| formula | space group | system | observed | method | cell volume per atom [Å³ per atom] |
|---|---|---|---|---|---|
| Sc4AsP2Bi | P2/m | - | - | DFT (PBEsol) | 20.4 |
| cupric oxide (CuO) | P4_2/mmc | +3% biaxial strain parallel to (100) | unstrained CuO (C2/c): volume 10.11 Å³/atom (diffraction) | PET-MAD-S 1.6 (machine-learned potential) | 11.0 |
| PtSn2S3Se3 | Cm | 2 GPa | - | rVV10 | 22.5 |
| Ga2TeS | P6_3mc | +1.6% biaxial strain parallel to (0001) | - | MACE-MPA-0+D3(BJ) (machine-learned potential) | 26.4 |
| ScAg2F5 | Immm | 6 GPa | - | hybrid DFT (HSE06) | 13.8 |
| BaSiN2 | I-42d | - | BaSiN2 (Cmce): volume 15.09 Å³/atom (150 K, diffraction) | SOGGA | 14.1 |
| CrRbS2 | R3m | - | - | SevenNet-l3i5 (machine-learned potential) | 21.9 |
| SiGe | P21 | -2% uniaxial strain along [100] | - | PET-MAD-S 1.6 (machine-learned potential) | 19.2 |